Calculated properties

Sr2InRuO6 (P2_1/c) / r2SCAN meta-GGA / cell volume per atom 13 Å3/atom
BaZnSnS4 (Fdd2) / r2SCAN meta-GGA / cell volume per atom 27 Å3/atom [expt.: volume = 26.78 Å³/atom (diffraction)]
Mg4Ti5TaO16 (P1) / r2SCAN meta-GGA / cell volume per atom 11 Å3/atom
zirconium carbosulfide MAX phase (P6_3/mmc) / r2SCAN meta-GGA / cell volume per atom 16 Å3/atom [expt.: volume = 15.12 Å³/atom (diffraction)]
LuAlSi (Cmcm) / r2SCAN meta-GGA / cell volume per atom 18 Å3/atom
Tb2Ni2Sn (P4/mbm) / r2SCAN+rVV10 / cell volume per atom 19 Å3/atom
Zn17W18MoN36 (P-3m1) / r2SCAN meta-GGA / cell volume per atom 10 Å3/atom
Mg6SiO8 (Fm-3m) / HSE06 hybrid DFT / cell volume per atom 10 Å3/atom
Mg2CdSeS2 (Cmc2_1) / HSE06 hybrid DFT / cell volume per atom 25 Å3/atom
MgIrGa (Pnma) / r2SCAN meta-GGA / cell volume per atom 16 Å3/atom
LaSn2 (Cmmm) / r2SCAN meta-GGA / cell volume per atom 30 Å3/atom
GdRh3B2 (P6/mmm) / r2SCAN+rVV10 / cell volume per atom 13 Å3/atom [expt.: volume = 13.11 Å³/atom (diffraction)]
Ag2HgSe2 (C2/m) / r2SCAN+rVV10 / cell volume per atom 25 Å3/atom
Ca3GeN3 (R-3) / HSE06 hybrid DFT / cell volume per atom 16 Å3/atom
BaCeI6 (P-31c) / r2SCAN+rVV10 / cell volume per atom 47 Å3/atom
Be2Ge2AsP3 (C2) / r2SCAN meta-GGA / cell volume per atom 18 Å3/atom